Computed values

Q: What does r²SCAN + spin-orbit coupling give for Sc2Fe3Co (R-3m)?
A: The orbital contribution to the Sc magnetic moment with spins oriented along the c axis is -0.007 Bohr magnetons, the orbital contribution to the Fe magnetic moment with spins oriented along the c axis is 0.046 Bohr magnetons, the orbital contribution to the Co magnetic moment with spins oriented along the c axis is 0.059 Bohr magnetons and the orbital moment μL of Fe for spins parallel to the a axis is 0.043 Bohr magnetons.

Task: estimate the DFT-r2SCAN result for Au-197 Mossbauer data on Au2Cu3Ni2 (C2/m, #12).
Answer: Au quadrupole splitting 0.36 mm/s, principal EFG component Vzz at the Au site 2.97 ×10²¹ V/m² and asymmetry parameter of the electric field gradient at Au 0.98

Q: What does r²SCAN + spin-orbit coupling give for hole carriers in ZnS (P3m1, #156)?
A: The thermoelectric power (TEP) at room temperature with doping of 1e+18 per cubic centimetre is 557 μV/K and the thermoelectric power (TEP) at room temperature with doping of 1e+19 per cubic centimetre is 362 μV/K.

Task: estimate the DFT-r2SCAN result for NiCo2FeSe6 (R3).
Answer: TC 71 K, T_MFA 97 K and Curie–Weiss θ 49 K

Task: estimate the r²SCAN + spin-orbit coupling result for Fe9Ta2Sc (R-3m, #166).
Answer: orbital moment μL of Ta for spins parallel to the a axis -0.037 Bohr magnetons

Task: estimate the r²SCAN+rVV10 result for In3SbS2 (Pmn21, #31).
Answer: rms displacement of S along the a axis at 298 K 0.138 Å, root mean square displacement (RMSD) of S along the crystallographic b axis at 298 K 0.106 Å and rms displacement of S along c at 298 K 0.152 Å

Q: What does DFT-r2SCAN give for the 193Ir Mössbauer spectrum of MgIrPtB (Amm2)?
A: The Ir quadrupole splitting is 2.39 mm/s, the principal EFG component Vzz at the Ir site is 14.5 ×10²¹ V/m² and the asymmetry parameter of the electric field gradient at Ir is 0.66.

Experiment gives Cu2ZnGeSe4 (I-4) a band gap of 1.38 eV (powder, diffuse reflectance).
Q: What does GW (G0W0@r²SCAN) give for Cu2ZnGeSe4 (I-4)?
A: The theoretical Eg (direct) is 0.91 eV, the theoretical band gap in the presence of spin-orbit coupling is 0.88 eV and the theoretical lowest direct bandgap including spin-orbit interaction is 0.88 eV.

Q: What does r²SCAN + spin-orbit coupling give for Heusler AlCrFe2?
A: The orbital contribution to the Fe magnetic moment with spins oriented along the c axis is 0.052 Bohr magnetons, the orbital contribution to the Cr magnetic moment with spins oriented along the c axis is -0.011 Bohr magnetons, the orbital moment μL of Fe for spins parallel to the a axis is 0.049 Bohr magnetons and the orbital moment μL of Cr for spins parallel to the a axis is -0.009 Bohr magnetons.

Q: What does r²SCAN with HSE06 band edges give for a substitutional Mn impurity at the Li site (Mn(Li)) in NbLi3O4 (P2/c, #13) (site 2f at 0.5 0.87 0.25, in the growth that favours it most) (remark: further charges may be stable)?
A: The formation energy for EF in the middle of the band gap is -0.94 eV.

Q: What does DFT-r2SCAN give for Au-197 Mossbauer data on Au3Pd3Hf2 (R32, #155)?
A: The Au quadrupole splitting is -2.44 mm/s, the principal EFG component Vzz at the Au site is -23.0 ×10²¹ V/m² and the asymmetry parameter of the electric field gradient at Au is 0.02.

Task: estimate the DFT-r2SCAN result for ordered Sr0.5Ca0.5O2 (C2, #5).
Answer: electron-polaron mass m_pol 4.1 mₑ and effective mass of the hole polaron 6.6 mₑ